Simulation summary

compound	space group	functional	remark	volume [Å³ per atom]	expt.
RhBa3C3N3	#176	r2SCAN	-	21.6	-
PtTeCl2	#2	SCAN+rVV10	-	23.9	-
NbCr5RuPd	Pmm2	PET-OMat-S (machine-learned potential)	-	13.4	-
α-PbO2-type SnO2	-	r²SCAN+D3(BJ)-ATM	-	11.8	SnO2 (P42/mnm): volume = 11.92 Å³/atom (diffraction)
Hg3Mg2SSe4	#8	WC	-	27.1	-
Cu2HgSiTe4	Pmn21	HSE06	-	28.2	-
Ga2Fe2S5	#194	r²SCAN+rVV10	not the ground state	18.8	-
Ba3Lu2O6	I4/mmm	r2SCAN	-	18.0	-